{"formula": "Sr2PdCd", "sg": "P4/mmm", "xc": "OFR2", "average volume per atom [Å³ per atom]": 28.1}
{"formula": "TiCo6Al5", "sg": "Cmmm", "xc": "r2SCAN+rVV10", "density of states within about 0.4 eV of the Fermi energy [states/eV per atom]": 0.585}
{"formula": "Pt5Zn3", "sg": "Pbam", "case": "lattice fixed to that of Pt5Al3", "xc": "PET-OMAD-S (machine-learned potential)", "bulk modulus B0 [GPa]": 196}
{"formula": "PbHg4S5", "sg": "I4/mmm", "xc": "r2SCAN", "average volume per atom [Å³ per atom]": 22.2}
{"formula": "NaCrSe2", "sg": "P-3m1", "case": "at 4.5 GPa", "xc": "r2SCAN", "average volume per atom [Å³ per atom]": 19.4, "measured": "NaCrSe2 (R-3m) at ambient pressure: volume 20.34 Å³/atom (4 K, diffraction)"}
{"formula": "CsAgPdSe2", "sg": "Imm2", "case": "lattice fixed to that of CsKPdSe2", "xc": "LDA", "density of states within about 0.2 eV of the Fermi energy [states/eV per atom]": 0.054}
{"formula": "Li2Nb2Se3S", "sg": "P3m1", "xc": "PET-OMAD-S (machine-learned potential)", "remark": "without LO-TO splitting", "ω_max(Γ) [cm-1]": 364}
{"formula": "Gd2B3C2", "sg": "Cmmm", "case": "-0.75% [001] uniaxial strain", "xc": "PBEsol", "computed energy band gap [eV]": 0.00}
{"formula": "K2BaMnV2O8", "sg": "P-3m1", "case": "-1% (11-20) biaxial strain", "xc": "HSE06", "total magnetic moment per atom [μ_B/atom]": 0.36}
{"formula": "BaYAgTe3", "sg": "Cmcm", "xc": "AM05", "remark": "doubtful: it includes the strain energy of another functional's geometry", "E_f [eV atom⁻¹]": -1.26}
{"formula": "ZnO2", "sg": "P42/mnm", "xc": "HSE06", "computed energy band gap [eV]": 0.00, "measured": "ZnO2 (Pa-3): band gap 4.5 eV (nanostructure, optical measurement)"}
{"formula": "KGdRu2O6", "sg": "P4/mmm", "case": "lattice fixed to that of KLaRu2O6", "xc": "LAK", "remark": "doubtful: the cells may be in different spin or electronic states, so their differences needn't come from the stated change", "density of states within about 0.2 eV of the Fermi energy [states/eV per atom]": 0.308}